Calculations on Be2NaF5 (Cm, no. 8) with r²SCAN+rVV10 yield a volume per atom of 11.3 Å³/atom.
With DFT (PBE), we obtain for TiO2 (I4132, no. 214) a calculated direct band gap of 3.13 eV. Measurements on TiO2 (anatase, I41/amd) find a smallest direct gap of 3.5 eV.
Calculations on Pa4BiTe3 (Im-3m, no. 229) with DFT (r2SCAN) yield a formation energy from the elements of -0.66 eV per atom.
Calculations on Y4B3C13 (Pm, no. 6) with DFT (PBE) yield a crystallographic density Dx of 4.51 g/cc, a formation energy with respect to competing phases of 94 meV/atom, a crystal binding energy relative to isolated atoms of 7.07 eV per atom and a Fermi-level density of states of 0.14 per eV per atom.
With RPBE against the same mixture, we obtain for Yb3Ga4Al5 (P4/mmm) (compare: mixture) a RPBE reaction energy for formation from the competing phases of 30 meV/atom.
Calculations on HfFe2LuO6 (Pc, no. 7) with r²SCAN+U yield a formation energy from the elements of -2.85 eV per atom.
With DFT (r2SCAN), we obtain for Au4Mg2YGd (P4/mmm, no. 123) a shear modulus μ of 12 GPa and a tensile modulus of 35 GPa.
Calculations on Ag2Te4ICl (C2, no. 5) with r²SCAN+rVV10 yield a formation energy from the elements of -0.21 eV per atom.
Calculations on Si3O4F4 (I4/mcm, no. 140) with DFT (r2SCAN) yield a crystallographic density Dx of 2.09 g/cc, a formation energy with respect to competing phases of 17 meV/atom and a crystal binding energy relative to isolated atoms of 5.80 eV per atom.
Calculations on SnTl4Te2Se (I4/mcm, no. 140) with DFT (PBE) yield a crystallographic density Dx of 8.27 g/cc, a formation energy with respect to competing phases of 49 meV/atom, a crystal binding energy relative to isolated atoms of 2.62 eV per atom and a Fermi-level density of states of 0.012 per eV per atom.
Calculations on SnLiNaS2 (P4/nmm, no. 129) with HSEsol yield a calculated direct band gap of 1.06 eV, a crystallographic density Dx of 3.50 g/cc and a formation energy with respect to competing phases of 81 meV/atom.
Calculations on Re4Nb3TiC2 (P4mm, no. 99) with DFT (r2SCAN) yield a crystallographic density Dx of 13.07 g/cc, a crystal binding energy relative to isolated atoms of 7.35 eV per atom and a Fermi-level density of states of 0.33 per eV per atom.
Calculations on U2CS (C2/m, no. 12) with DFT (r2SCAN) yield a crystallographic density Dx of 11.54 g/cc, a crystal binding energy relative to isolated atoms of 6.40 eV per atom and a Fermi-level density of states of 0.529 per eV per atom.
Calculations on Co4ErB4 (P42/nmc, no. 137) with DFT (PBE) (remark: 4f moments left out) yield a net magnetic moment μ of 0.00 μB/atom.
Calculations on PbRbCl3 (Cmmm, no. 65) with r²SCAN+rVV10 yield a crystallographic density Dx of 4.79 g/cc, a formation energy with respect to competing phases of 91 meV/atom and a crystal binding energy relative to isolated atoms of 3.30 eV per atom.
Calculations on Cr3AlMg2Te8 (P-4m2, no. 115) with DFT (r2SCAN) yield a volume per atom of 26.8 Å³/atom.
Calculations on U2O5 (Cmcm, no. 63) with r²SCAN+U yield a volume per atom of 13.4 Å³/atom. In the lab, U2O5 (Pnma) shows a volume of 16.04 Å³/atom (diffraction).
Calculations on AlCu2Gd6 (Immm, no. 71) with DFT (r2SCAN) yield a net magnetic moment μ of 0.00 μB/atom.
With DFT (PBE), we obtain for Mn3N2 (I4/mmm, no. 139) a net magnetic moment μ of 0.00 μB/atom.
With r²SCAN+rVV10, we obtain for Ni4V3Sb4 (P-43m, no. 215) a volume per atom of 17.8 Å³/atom.
With r²SCAN+rVV10, we obtain for Rb2LaN3Te2 (P-3m1, no. 164) a net magnetic moment μ of 0.00 μB/atom.
With DFT (r2SCAN), we obtain for Co14Fe3Y2 (R-3m, no. 166) a volume per atom of 12.8 Å³/atom.
Calculations on Ti2Pd2Sn (P4/mbm) with DFT (r2SCAN) (remark: the magnetic order is undecided) yield a net magnetic moment μ of 0.05 μB/atom.
Calculations on AlLiSiO4 (I-4, no. 82) with hybrid DFT (HSE06) yield a volume per atom of 11.5 Å³/atom. As measured, AlLiSiO4 (Pna21) has a volume of 11.54 Å³/atom (diffraction).
With hybrid DFT (HSE06), we obtain for Zr3Ca2Li5N7 (R3m, no. 160) a calculated bandgap energy of 1.26 eV.
Calculations on RhAgF6 (P-1, no. 2) with DFT (r2SCAN) yield a net magnetic moment μ of 0.25 μB/atom.
With r²SCAN+rVV10, we obtain for NaKSi8 (P3m1, no. 156) a shear modulus μ of 16 GPa and a tensile modulus of 42 GPa.
Calculations on CoLaO3 (P-1, no. 2) with r²SCANh yield a calculated bandgap energy of 1.79 eV. Experiment gives CoLaO3 (R-3c) a band gap of 0.3 eV.
Calculations on WCrO4F2 (P1, no. 1) with r²SCAN+U yield a volume per atom of 12.3 Å³/atom.
With DFT (r2SCAN), we obtain for OsUB4 (Pbam, no. 55) a formation energy from the elements of -0.53 eV per atom.
Calculations on LuTl2LiF6 (Fm-3m, no. 225) with a fit to the RPA's screening (on r²SCAN's bands) yield an inverse screening length μ of 1.31 Å⁻¹.
With HSEsol, we obtain for ZnNaRbS2 (C2/c, no. 15) a volume per atom of 24.9 Å³/atom.